DFT results

SrY₃Zn₂ (P4/mmm, #123)
functional: HSE03+SOC
calculated band gap: 0.00 eV

ordered InP₀.₈Sb₀.₂ (Cm, #8)
functional: r2SCAN
calculated band gap: 0.43 eV

Ga₂S₂Se (Cc, #9)
functional: HSE06
calculated band gap: 2.79 eV

4H-SnS₂
functional: vdW-DF-C09
calculated band gap: 0.74 eV
expt.: band gap 2.22 eV (4-layer polytype, optical absorption)

BaAgGe (P4/nmm)
functional: SOGGA
calculated band gap: 0.00 eV

BiGaSb₂S₆ (R3m, #160)
functional: M08-HX
calculated band gap: 2.97 eV

Ba₂Y₂O₅ (C2/m, #12), -4.5% uniaxial strain parallel to [100]
functional: r²SCAN+D3(BJ)-ATM
calculated band gap: 3.16 eV

Ba6Sr2MgCa3 (Imm2)
functional: r2SCAN
calculated band gap: 0.00 eV

ordered Ca₃In₀.₅Ga₀.₅O (Fm-3m, #225)
functional: r2SCAN
calculated band gap: 0.00 eV

CsCdGaCl₆ (P312, #149), fixed CsPbGaCl₆ cell
functional: HSE06
calculated band gap: 4.47 eV

CaCd₂In (Fm-3m, #225)
functional: LDA
calculated band gap: 0.00 eV

NaLiCdO2 (P3m1), -1.5% biaxial strain in the (11-20) plane
functional: r²SCANh
calculated band gap: 2.28 eV

BaTa₂O₆ (P-31m, #162), (11-20) biaxial strain, ε = +1.5%
functional: HSE06
calculated band gap: 5.90 eV
expt.: unstrained BaTa2O6 (orthorhombic): band gap 4.1 eV

ScTiNbAu (P4mm, #99)
functional: PBEsol+DMFT
calculated band gap: 0.00 eV

CdO (P6₃mc, #186)
functional: PBEsol+D3(BJ)
calculated band gap: 0.00 eV
expt.: CdO (Fm-3m): optical gap 2.1 eV (mostly optical data, may exceed electronic gap)

B₃N₂As (C222, #21)
functional: r2SCAN
calculated band gap: 0.96 eV